DFT results

PBEsol predicts that La4RhAu2In intermetallic [R-3m] (pressure: 3 GPa) has a volume of 24.7 Å³ per atom. rVV10 predicts that C2Cl16Si6 [P-1] has a lowest optical phonon at the zone centre (negative if imaginary) of 28.68 cm⁻¹. EAM (force field) gives B2 CoFe (ε_biax = +4.5% in the (110) plane, all other strains zero) an energy relative to the unstrained cell of 55.43 meV/atom and a mean in-plane stress, positive in tension of 15.50 GPa. mBEEF gives CuSiO3 [Pmma] (-2.4% biaxial strain in the (001) plane) (remark: not the ground state; doubtful) a hole mass (harmonic mean over directions) of 2.034 m_e. rMGGAC predicts that Zr4S5Se2Te [P3m1] (at 2 GPa) (remark: doubtful: the average over energy may be far from the value at the Fermi level itself, and can even change the other way) has a density of states within about 0.4 eV of the Fermi level of 0.348 states/eV per atom. PBEsol+SOC predicts that CdSr2RhO5 [Immm] has a calculated band gap of 0.00 eV. PBEsol gives ordered Zr0.75Ti0.25Sb [P-3m1] an energy of formation of -0.65 eV per atom. r2SCAN predicts that VW4Ge3 [I4/mcm] (-0.75% biaxial strain in the (001) plane) (remark: doubtful: the average over energy may be far from the value at the Fermi level itself, and can even change the other way) has a density of states within about 0.4 eV of the Fermi level of 0.497 states/eV per atom. HSE06+D3 predicts that ZrTeSe4 [C2/m] (+3% biaxial strain in the (100) plane, other dimensions held) has a calculated band gap of 0.99 eV. PBEsol predicts that MnPd2Al4 intermetallic [R-3m] (remark: doubtful) has a magnetocrystalline anisotropy (positive for an easy axis) of -0.026 meV/atom and a magnetocrystalline anisotropy per volume (positive for an easy axis) of -0.277 MJ/m³. HISS predicts that the chromium tin sulfide CrSnS2 [R-3m] (120° spin spiral) has a calculated band gap of 0.00 eV. As measured, SrAuBi (P63/mmc) has a volume of 28.80 Å³/atom (diffraction). r2SCAN gives SrAuBi intermetallic [P4/nmm] a volume of 30.2 Å³ per atom.